First-principles data

| formula | space group | case | method | remark | result | experiment |
|---|---|---|---|---|---|---|
| AlGaO₃ (112̄0) | R3c | 9.8 Å film | PBEsol+D3(BJ) | - | E_vac − E_VBM 7.08 eV | - |
| In4As3Sb | I-42m | - | MACE-MPA-0 (machine-learned potential) | - | formation energy -0.20 eV/atom | - |
| galena (PbS) | Fm-3m | (110) surface, 12.7 Å film | CHGNet 0.3.0 (machine-learned potential) | - | surface energy 0.17 J/m2 | - |
| orthorhombic copper germanium selenide | - | - | PET-MAD-S 1.6 (machine-learned potential) | - | atomic volume 21.6 Å³/atom | Cu2GeSe3 (Cc): volume 21.48 Å³/atom (293 K, diffraction) |
| ordered Ge₀.₅Si₀.₅O₂ (100) | Cmmm | 9.2 Å film | DFT-PBE | - | EA 5.42 eV | - |
| indium antimonide (InSb) | - | thin (110)-oriented layer, about 12 Å thick, with P for the outermost Sb | DFT-PBE | - | E_vac − E_VBM 4.75 eV | - |
| FeCoNi2 | Cm | - | AM05 | - | DOS near EF (about ±0.4 eV) 1.276 states/eV per atom; near-EF spin polarization -46.47 %; largest local magnetic moment (spin contribution) 2.352 μB | - |
| MgMnN2 | I-42d | (110) surface, 6.4 Å film | DFT-PBEsol | doubtful: the gap is so narrow that the bands may be crossed or inverted | calculated minimum vertical band gap 0.214 eV | - |
| L1₀-ordered AuAg | - | - | DFT-PBE | - | atomic volume 17.8 Å³/atom | - |
| ordered Sc₀.₈Al₀.₁In₀.₁N | P1̄ | - | MACE-MPA-0 (machine-learned potential) | - | formation energy -1.63 eV/atom | - |
| rutile magnesium fluoride | P4₂/mnm | - | DFT (r2SCAN) | - | unit-cell parameter a 4.605 angstrom; unit-cell parameter c 3.035 angstrom; density ρ 3.215 g/cm³; average nearest-neighbor distance 1.972 angstrom; minimum interatomic distance 1.972 angstrom | a = 4.621, c = 3.052 Å (rutile), density 3.148 g/cm³ (sellaite) |
| Ba₂SrTi₃O₉ | P3̄m1 | - | DFT (r2SCAN) | - | density ρ 5.766 g/cm³; average nearest-neighbor distance 2.144 angstrom; unit-cell parameter a 5.610 angstrom; unit-cell parameter c 6.865 angstrom; Ba–neighbour distance averaged over the 12 closest atoms 2.811 angstrom; Sr–neighbour distance averaged over the 12 closest atoms 2.790 angstrom | - |
| half-Heusler lithium zinc nitride (110) | - | 8.6 Å film | DFT-PBEsol | - | average nearest-neighbor distance 2.054 angstrom; slab thickness d between the centres of the outermost atoms 7.526 angstrom; minimum interatomic distance 1.975 angstrom | - |
| PdNi (112̄0) | R3̄m | 6.7 Å film | DFT-PBEsol | - | DOS near EF (about ±0.2 eV) 1.712 states/eV per atom; near-EF spin polarization -79.43 %; largest local magnetic moment (spin contribution) 0.916 μB | - |
| ordered In₀.₅Ga₀.₅S₀.₅Se₀.₅ | P3m1 | ultrathin sheet, 4 layers | PBE+D3 | - | calculated minimum vertical band gap 0.605 eV | - |
| Al₂InB₃N₆ | P31m | - | DFT-PBEsol | - | total (electronic + ionic) dielectric constant 12.7 | - |